First-principles data

| Formula | Space group | System | experimental value | Method | Remark | Result |
|---|---|---|---|---|---|---|
| tetragonal Cu$_5$AgNi$_2$ | I4/mmm | - | - | SevenNet-l3i5 (machine-learned potential) | - | ΔH$_f$ 0.0 eV per atom |
| O1-nickel dioxide | P$\bar{3}$m1 | C2/m symmetry prior to optimization | - | r²SCAN | doubtful: it includes the strain energy of another functional's geometry | ΔH$_f$ -0.8 eV per atom |
| orthorhombic CaIrIn$_2$ | Cmcm | - | - | PET-MAD-S 1.6 (machine-learned potential) | - | minimum optical phonon frequency ω$_{min}$ at the Γ point (imaginary modes negative) 79.18 cm-1 |
| CdBr$_2$ (cadmium bromide) | - | two-dimensional structure, uniaxial strain of +2% in the sheet plane, transverse to the shortest primitive vector | - | HSE06 | - | ionization potential (IP) 8.0 eV |
| BaMgAg | P4/nmm | - | - | r²SCAN | - | single-crystal elastic constant C33 20.44 GPa; single-crystal elastic constant C44 9.50 GPa; Poisson's ratio (Hill) 0.393; polycrystalline P-wave velocity 2.449 km s⁻¹; v$_t$ (polycrystal) 1.028 km s⁻¹; Debye temperature from elastic constants 109.3 K |
| tetragonal MgHg$_7$Te$_8$ | I$\bar{4}$2m | - | - | TM | doubtful: it includes the strain energy of another functional's geometry | ΔH$_f$ -0.2 eV per atom |
| trigonal Na$_2$BePbP$_2$ | P3m1 | (0001)-plane biaxial strain: -3% | - | LDA | - | atomic volume 20 A^3/atom |
| trigonal Hf$_5$Se$_9$Te | P3m1 | - | - | TM | - | density of states N(E) averaged over approximately E$_F$ ± 0.4 eV 0.167 states/eV per atom |
| tetragonal Co$_6$SnO$_8$ | I4/mmm | - | - | PBE+U | - | highest spin magnetic moment among all atomic sites 2.640 Bohr magnetons |
| monoclinic SiMnSe$_4$ | C2/m | under biaxial strain of +1% in the (100) plane, other dimensions fixed | - | optB86b-vdW | - | density of states N(E) averaged over approximately E$_F$ ± 0.2 eV 0.242 states/eV per atom; spin polarisation in the vicinity of the Fermi level -14.36 %; highest spin magnetic moment among all atomic sites 2.900 Bohr magnetons |
| α-cristobalite germania | P4$_1$2$_1$2 | (100)-plane biaxial strain: +1.6% | - | PBEsol | - | directionally averaged hole effective mass (harmonic mean) 2.858 mₑ; E(ε) − E(0) 0.632 meV/atom; average in-plane stress (σ$_{xx}$ + σ$_{yy}$)/2 (tensile > 0) 0.735 GPa |
| rhombohedral RbHg$_4$P$_3$ | R$\bar{3}$m | - | - | MACE-MPA-0 (machine-learned potential) | - | K$_0$ 33 GPa |
| trigonal Ba$_3$SrGe$_2$O$_6$ | P$\bar{3}$m1 | - | - | LDA | doubtful: it includes the strain energy of another functional's geometry | ΔH$_f$ -2.7 eV per atom |
| PbPtO4 | P2/m | - | - | r²SCAN | - | K$_0$ 157 GPa |
| TiPt3S8 | C2/m | - | - | PBEsol+DMFT | - | maximum long-time d-shell magnetic moment in the paramagnetic phase 0.034 Bohr magnetons; max. instantaneous d moment 1.421 Bohr magnetons |
| Ti2Cl3Br3 | Amm2 | +3% biaxial strain in the (010) plane | - | rev-vdW-DF2 | - | E(ε) − E(0) 6.017 meV/atom; average in-plane stress (σ$_{xx}$ + σ$_{yy}$)/2 (tensile > 0) 1.449 GPa |
| La2AlSi | Amm2 | -1.5% biaxial strain in the (010) plane | - | r²SCAN | - | longest Al bond length in the first coordination shell 2.605 Å; strain component in the direction normal to (010) 1.192 % |
| BaSrSc4O8 | P-31m | - | - | SG4 | - | Voigt–Reuss–Hill shear modulus 15.84 GPa; VRH Young's modulus 44.68 GPa; single-crystal elastic constant C11 115.1 GPa; single-crystal elastic constant C12 104.9 GPa; single-crystal elastic constant C13 53.67 GPa |
| B20 cobalt monosilicide | - | - | bulk modulus = 207 GPa | r²SCAN | - | K$_0$ 246 GPa |
| LiAg2MoO3F3 | R3 | - | - | HSE12 | - | computed VBM–CBM gap 4.1 eV |
| NaSrRhF₆ | P312 | +0.8% isotropic strain within the (0001) plane | - | HSE06 | doubtful | effective mass of electrons 4.20 mₑ |
| beta-polonium | - | - | - | r²SCAN | doubtful | K$_0$ 49 GPa |
| cubic Ti$_3$Ge | Pm$\bar{3}$n | - | - | AM05 | - | atomic volume 15 A^3/atom |
| MgAlGaHfO6 | R3 | - | - | BLYP | doubtful: it includes the strain energy of another functional's geometry | ΔH$_f$ -2.9 eV per atom |
| hexagonal Zr$_2$SbP | P6$_3$/mmc | - | - | r²SCAN | - | cell length a 3.844 Å; c 13.32 Å; density 6.532 g cm⁻³; average nearest-neighbor distance 2.696 Å |
| Ga2O3 | Pnma | - | Ga2O3 (C2/m): volume = 10.44 Å³/atom (273 K, diffraction) | r²SCAN | doubtful: a label or description may not fit the structure that was computed | atomic volume 12 A^3/atom |
| cubic TaIrGe | P$\bar{4}$3m | - | - | TASK | - | density of states N(E) averaged over approximately E$_F$ ± 0.4 eV 0.336 states/eV per atom |
| monoclinic Y$_4$AuAsSe$_2$ | P2/m | uniaxial [010] strain of +1.6%, laterally clamped | - | r²SCAN | - | average nearest-neighbor distance 2.905 Å; shortest center-to-vertex distance in the Au coordination polyhedron 2.896 Å; longest Au bond length in the first coordination shell 2.914 Å |
| cubic Ba$_2$YNbO$_6$ (BYNO) | Fm$\bar{3}$m | - | band gap = 3.8 eV (powder, diffuse reflectance) | GW (G0W0 from PBEsol) | - | computed lowest direct bandgap 4.525 eV |
| Na2ScInCl6 | R3 | R3 order with 50% unlike pairs | - | PBEsol | - | directionally averaged hole effective mass (harmonic mean) 3.273 mₑ; E$_{rel}$ (reference: R3 ordering, 100% unlike pairs) -8.362 meV/atom |
| scheelite-type BaMoO4 | I41/a | +3% biaxial strain in the (001) plane | unstrained BaMoO4 (scheelite, I41/a): optical gap = 4.47 eV (powder, ball-milled 30 min at 850 rpm, crystallite size 27 nm, UV-Vis absorption) | HSE06 | - | computed VBM–CBM gap 5.7 eV |
| tetragonal XeF$_4$ (xenon tetrafluoride) | I4/m | - | - | mBJ | - | computed lowest direct bandgap 5.386 eV |